Simulation summary

r2SCAN-L gives kesterite Cu2ZnGeS4 [I-4] a volume of 19 Å³/atom.
DFT (PBEsol) predicts that Eu [Im3̄m] has a lattice constant a of 4.238 Å.
DFT (PBEsol) predicts that 1T-SnSe₂ [P3̄m1] has a formation energy of -0.3 eV/atom. Experiment gives it a formation enthalpy of -121.34 kJ/mol.
r2SCAN0 gives CaC2-type CeC₂ a formation energy of -0.4 eV/atom. When CeC2 (I4/mmm) is measured, the formation enthalpy is -76.21 kJ/mol (298 K, direct synthesis calorimetry).
revTPSS gives VCl₃ [R3̄] (remark: it relaxed far from the starting structure) a formation energy of -1.3 eV/atom. When it is measured, the formation enthalpy is -1.505 eV/atom (298 K).
r2SCANh predicts that Eu₂O₂(SO₄) [C2/c] has a Debye temperature of 405 K. In experiments on it, the Debye temperature is 360 K (powder, calorimetric, common value for Y, La and Eu compounds, +/-50 K, heat-pulse calorimetry).
vdW-DF2 gives Nb₃Au [Pm3̄n] a formation energy of 0.0 eV/atom.
HSEsol predicts that B11 TiAu [P4/nmm] has a lattice constant a of 3.265 Å and a lattice constant c of 6.101 Å. Measurements on TiAu (P4/nmm) find a = 3.33 Å (TiCu type (B11), room-temperature phase).
G0W0@HSE06 gives BaLa₂In₂S₇ [Pbam] (on the r2SCAN structure) a calculated least direct gap of 2.61 eV.
DFT (PBE) predicts that Ba₄B₁₁O₂₀F [Cmc2₁] has a lattice constant a of 19.071 Å, a lattice constant b of 10.870 Å and a lattice constant c of 8.745 Å. When Ba4B11O20F (Cmc21) is measured, a = 18.811, b = 10.715, c = 8.603 Å (296 K, diffraction, on the paper's own axes).
G0W0@r2SCAN gives cubic Rb₂TeBr₆ (on the r2SCAN+rVV10 structure) a calculated least direct gap of 3.72 eV.
DFT (r2SCAN) gives fluorite-type TbO₂ (4f electrons in the valence) a spin moment of Tb of 6.40 μB. In the lab, it shows an ordered moment of 6.25 μB (for Tb).
DFT (LDA) gives NiO [Fm3̄m] (remark: without LO-TO splitting) a highest zone-center phonon frequency of 371 cm-1. Experimentally, it has a highest zone-centre phonon of 399 cm⁻¹ (at room temperature, by infrared reflectivity, on a single crystal).
PBE0 predicts that eulytine-type Bi₄Ge₃O₁₂ has a calculated band gap of 5.7 eV. In experiments on it, the band gap is 4.1 eV (eulytite, 298 K, approximate value).
revPBE predicts that NaB₃O₅ [P2₁/c] has a lattice constant a of 9.484 Å, a lattice constant b of 11.162 Å, a lattice constant c of 12.358 Å and a cell angle β of 91.74 degrees.
MS2 gives VMoO₅ [P4/n] a formation energy of -2.2 eV/atom.